Calculated properties

Q: What does r2SCAN+SOC give for Ag2 Au1 La2 Zn1 (#8)?
A: The density of states within about 0.4 eV of the Fermi level is 0.687 states/eV per atom.

Q: What does GGA-PBEsol give for ordered ZnS0.2Se0.8 (#160) (+2.4% (11-20) biaxial strain, out-of-plane dimension fixed)?
A: The mean distance to the nearest neighbour is 2.434 Å, the shortest distance from S to its first shell of neighbours is 2.361 Å and the longest distance from S to its first shell of neighbours is 2.431 Å.

Q: What does DFT-LDA give for Hf1 S2 Te2 V1 (#164)?
A: The density of states within about 0.2 eV of the Fermi level is 0.694 states/eV per atom, the spin polarisation near the Fermi level is 64.19 % and the largest spin moment on one atom is 1.305 μB.

Task: estimate the DFT-LDA result for ordered Mg0.5Zn1.5OS (#5).
Answer: mean electron mass 0.18 m_e

Q: What does SevenNet-l3i5 (machine-learned potential) give for Ca1 Cu2 S4 Si1 (#121) ([100] axis strained uniaxially by +0.8%) (remark: without LO-TO splitting)?
A: The top optical phonon is 487 cm-1.

Task: estimate the rMS-RPBEl result for Ca1 O6 Sb2 Sn1 (#146) (shear strain of +1.5% between the [1-100] and [0001] directions).
Answer: theoretical smallest direct gap 3.358 eV

Task: estimate the r2SCAN+D4 result for CsK3Cl4 (Cmmm) (+1.5% biaxial strain in the (010) plane).
Answer: volume 34.7 Å³/atom

Task: estimate the PET-MAD-S 1.6 (machine-learned potential) result for As4 Ba3 Ca2 (#12).
Answer: shear modulus (Hill average) 20.14 GPa, Young's modulus (Hill average) 50.38 GPa, Poisson's ratio (Hill average) 0.251, longitudinal speed of sound in a polycrystal 3.696 km/s, transverse speed of sound in a polycrystal 2.131 km/s and elastic Debye temperature 219.7 K

Q: What does MS1 give for ordered Rb0.5K0.5LiSe (#99)?
A: The energy of formation is -1.29 eV/atom.

Q: What does r2SCAN meta-GGA give for In1 N1 Zr2 (#194) (+1% equibiaxial strain in (11-20))?
A: The density of states within about 0.2 eV of the Fermi level is 0.410 states/eV per atom, the energy relative to the unstrained cell is 3.127 meV/atom and the mean in-plane stress, positive in tension is 2.767 GPa.

Task: estimate the PET-OMat-S (machine-learned potential) result for As1 La2 Se1 (#123).
Answer: energy of formation -1.83 eV/atom

Task: estimate the r2SCAN meta-GGA result for Ag1 In2 Li1 S4 (#82).
Answer: static permittivity 8.4

Task: estimate the GGA-PBEsol result for Ga2 In1 N4 Y1 (#156).
Answer: elastic constant C13 94.92 GPa, elastic constant C33 263.3 GPa, elastic constant C44 17.46 GPa, Poisson's ratio (Hill average) 0.372, longitudinal speed of sound in a polycrystal 5.730 km/s and transverse speed of sound in a polycrystal 2.584 km/s

Task: estimate the HISS result for CdHg3STe3 (Amm2) (+1.6% biaxial strain in the (001) plane).
Answer: theoretical smallest direct gap 0.423 eV

Task: estimate the r2SCAN meta-GGA result for Ge1 La2 Mg1 O6 (#148).
Answer: lowest optical phonon at the zone centre (negative if imaginary) 42.48 cm⁻¹, mean electronic relative permittivity 4.383 and long-wavelength refractive index (mean over directions) 2.094

Task: estimate the GGA-PBEsol result for H1 Lu1 O1 Se1 (#11).
Answer: lowest optical phonon at the zone centre (negative if imaginary) 69.89 cm⁻¹, mean electronic relative permittivity 5.816 and long-wavelength refractive index (mean over directions) 2.412

Q: What does SevenNet-0 (machine-learned potential) give for Ca1 Cl3 Li1 (#161)?
A: The energy of formation is -2.23 eV/atom.

Q: What does r2SCAN meta-GGA give for ordered TaAs0.75P1.25 (#1)?
A: The density is 9.118 g/cm³, the mean distance to the nearest neighbour is 2.503 Å, the lattice constant a is 4.823 Å, the lattice constant b is 6.677 Å, the lattice constant c is 6.902 Å and the mean distance from As to its 5 nearest neighbours is 2.636 Å.

Task: estimate the vdW-DF3-opt1 result for Al4 Cu2 Ir1 (#65).
Answer: energy of formation -0.48 eV/atom

Task: estimate the r2SCAN+rVV10 result for Co1 Mn1 Ni2 (#166).
Answer: net moment 1.72 μB/atom

Task: estimate the GGA-PBEsol result for lanthanum orthoantimonate (LaSbO4) (#65) (remark: without LO-TO splitting).
Answer: top optical phonon 718 cm-1

Experimentally, Ag1 Cl2 Cs1 (Cmcm) has a volume of 29.84 Å³/atom (diffraction).
Task: estimate the SevenNet-0 (machine-learned potential) result for Ag1 Cl2 Cs1 (#129).
Answer: volume 33.3 Å³/atom

In experiments on unstrained SiS2 (I-42d), the volume is 21.34 Å³/atom (diffraction).
Task: estimate the GGA-PBEsol result for silicon disulfide (SiS2) (#33) (-0.75% equibiaxial strain in (001)).
Answer: volume 21.2 Å³/atom

Task: estimate the r2SCAN+SOC result for Ag1 Cl6 Ge1 Tl1 (#149).
Answer: mean electron mass 1.04 m_e